Calculated properties

- Rb2PI5 (space group I4mm, no. 107): HISS (remark: without LO-TO splitting) maximum zone-center phonon frequency (no LO-TO splitting) 359 cm-1
- MoRb2O2S2 (space group C2/c, no. 15): r²SCAN (remark: without LO-TO splitting) maximum zone-center phonon frequency (no LO-TO splitting) 884 cm-1
- AlCa3O (space group Pm-3m, no. 221): MACE-MPA-0 (machine-learned potential) compression modulus 49 GPa
- Al4ScCuO8 (space group R3m, no. 160): HSE softest optical mode frequency at q = 0 (negative if unstable) 105.5 cm-1
- Cu2PtNi5Co4 (space group I4/mmm, no. 139): HSE magnetization M 1.0 μ_B/atom
- GaOsSr2 (space group R3m, no. 160): GGA-PBEsol formation enthalpy 0.0 eV atom⁻¹
- SrCa2LaNi (space group P4/mmm): r²SCAN length of lattice vector a 5.849 angstrom, unit cell dimension c 5.328 angstrom, crystal density 3.329 g/cm^3, mean nearest-neighbour distance 3.027 angstrom
- AlCaGeH (space group P3m1, no. 156): TASK mh* (harmonic average over directions) 0.472 m_0
- Lu2Ba2O5 (space group P4/mmm, no. 123), +3% (001) biaxial strain, out-of-plane dimension fixed: r²SCAN softest optical mode frequency at q = 0 (negative if unstable) -41.45 cm-1, relative permittivity εr (electronic contribution, averaged over directions) 3.957, directionally averaged long-wavelength refractive index 1.989, birefringence n∥ − n⊥ relative to the optic axis 0.033
- ZrPt2SSe5 (space group P3m1): rVV10 (remark: without LO-TO splitting) maximum zone-center phonon frequency (no LO-TO splitting) 292 cm-1
- calcite-type magnesium carbonate, 15 GPa: GGA-PBEsol (remark: without LO-TO splitting) maximum zone-center phonon frequency (no LO-TO splitting) 1513 cm-1 [measured: MgCO3 (R-3c) at ambient pressure: highest zone-centre phonon = 1446 cm⁻¹ (single crystal, Raman)]
- ScCeSi (space group I4/mmm, no. 139), under biaxial strain of -3% in the (001) plane: GGA-PBEsol (remark: without LO-TO splitting) maximum zone-center phonon frequency (no LO-TO splitting) 292 cm-1
- Ga3Ba2Si (space group P6/mmm, no. 191), under biaxial strain of -2% in the (11-20) plane: GGA-PBEsol mean atomic volume 26 Å^3/atom
- AlGaN2 (space group P3m1, no. 156), 6 GPa: GLLB-SC calculated direct gap Eg,dir 4.856 eV
- CSn3 (space group P3m1, no. 156): GGA-PBEsol (remark: without LO-TO splitting) maximum zone-center phonon frequency (no LO-TO splitting) 588 cm-1
- Ga2S2Te (space group I4_1md, no. 109), under biaxial strain of +0.75% in the (110) plane: GGA-PBEsol mean atomic volume 25 Å^3/atom
- SrPdAl3 (space group I4mm): PET-OMat-S (machine-learned potential) (remark: without LO-TO splitting) maximum zone-center phonon frequency (no LO-TO splitting) 289 cm-1
- Co2LuGe2 (space group I4/mmm, no. 139), +3% [001] uniaxial strain, lateral dimensions fixed: MACE-MPA-0 (machine-learned potential) (remark: without LO-TO splitting) maximum zone-center phonon frequency (no LO-TO splitting) 249 cm-1
- Cs3FI2 (space group P-3m1, no. 164): GGA-PBEsol (remark: doubtful: two programs disagree under PBEsol; without LO-TO splitting) maximum zone-center phonon frequency (no LO-TO splitting) 128 cm-1
- CuGeAsTe (space group R3m, no. 160): GGA-PBEsol formation enthalpy 0.0 eV atom⁻¹
- CsKRb2Li4Te4 (space group I4mm), -0.75% biaxial strain in the (001) plane: DD-PBE0 calculated bandgap energy 3.7 eV
- Cu5Au2Ag (space group Cmmm, no. 65): GGA-PBEsol formation enthalpy 0.0 eV atom⁻¹
- AgRh2Ge (space group P4/mmm, no. 123): r2SCAN+rVV10 mean atomic volume 14 Å^3/atom
- TeSe3O8 (space group C2, no. 5): GGA-PBEsol G_Hill 19.77 GPa, modulus of elasticity (Hill average) 48.60 GPa, highest phonon frequency at q = 0 for the cell used in the calculation 823.7 cm-1, polycrystalline Poisson's ratio ν (Hill average) 0.229, polycrystalline longitudinal elastic wave velocity vl 3.420 km/s, vt (polycrystal) 2.027 km/s